Calculated properties

rock-salt lanthanum antimonide (Fm-3m) by r2SCAN+D4 => mean atomic volume 35 Å^3/atom [lab value: volume = 34.35 Å³/atom (diffraction)]
Bi3O4Cl (C2/c) by AM05 => lattice parameter along the a axis 19.399 Å, unit-cell edge length b 5.717 Å, unit cell dimension c 5.739 Å, β 106.82 deg
TlCl (Pm-3m) by optB86b-vdW => c33 47.1 GPa, c44 10.9 GPa, c66 10.9 GPa [lab value: C44 = 7.6 GPa (single crystal)]
rock-salt NaCl (Fm-3m) by PBE0 => mean atomic volume 23 Å^3/atom [lab value: volume = 22.19 Å³/atom (diffraction)]
lacunar spinel Mo4GaS8 (F-43m) by vdW-DF2 => heat of formation -0.8 eV per atom
Ta2Ba3Se9 (P2_1/c) by AM05 => mean atomic volume 28 Å^3/atom [lab value: volume = 28.37 Å³/atom (273 K, diffraction)]
pyrochlore Os2KO6 by HSE06, corrected for spin-orbit coupling => calculated electronic band gap 0.0 eV [lab value: band gap = 0 eV (β-pyrochlore, a metal, no gap)]
Y3Sc2Al3O12 garnet by LAK => lattice parameter along the a axis 12.418 Å [lab value: a = 12.271 Å (garnet)]